At the GGA-PBE level, AuInS [Cmme, No. 67] (remark: doubtful: it relaxed to a cell whose proportions differ from the given one's by over 8%) shows a volume of 31 Å³/atom.
At the DFT-LDA level, tausonite (TiSrO<sub>3</sub>) (-1% biaxial strain in the (111) plane) shows a volume of 11 Å³/atom. In the lab, unstrained TiSrO3 (Pm-3m) shows a volume of 11.91 Å³/atom (diffraction).
At the revPBE level, In2AlP2Sb [Imm2] shows a volume of 28 Å³/atom.
At the GGA-PBE level, Al<sub>2</sub>ScIn<sub>2</sub>N<sub>5</sub> [R3m, No. 160] shows a volume of 14 Å³/atom.
According to MS2, cubic TiPbO<sub>3</sub> has a volume of 12 Å³/atom. Experiment gives TiPbO3 (P4mm) a volume of 12.68 Å³/atom (298 K, diffraction).
At the GGA-PBE level, AlSb shows a volume of 30 Å³/atom. Experimentally, AlSb (F-43m) has a volume of 28.86 Å³/atom (diffraction).
At the PET-OMat-S (machine-learned potential) level, TiZrO<sub>4</sub> [P2<sub>1</sub>/m, No. 11] shows a volume of 11 Å³/atom.
At the MACE-MPA-0 (machine-learned potential) level, MoFeCo3Cu3 [P-4m2] shows a volume of 12 Å³/atom.